We ran PET-OMat-S (machine-learned potential) on Zn2MgS2Se (P3m1) (+1% biaxial strain in the (0001) plane) and found that its energy difference ΔE with respect to the unstrained lattice is 1.615 meV/atom and its mean in-plane stress σ∥ (positive = tensile) is 1.143 GPa.

We ran r2SCAN on L12 PdCu3 (Pm-3m) (remark: doubtful) and found that its Fermi velocity averaged over the Fermi surface is 6.754 10⁵ m/s.

When W2ZrSi2 (P4/mbm) is calculated with WC, the DOS within ~0.2 eV of EF is 0.658 states/eV per atom.

When fct PtCo (-1.2% uniaxial strain along [110]) is calculated with LAK, the net magnetization is 1.24 μB/atom. Experiment gives unstrained PtCo (P4/mmm) a net moment of 1.2 μB/atom.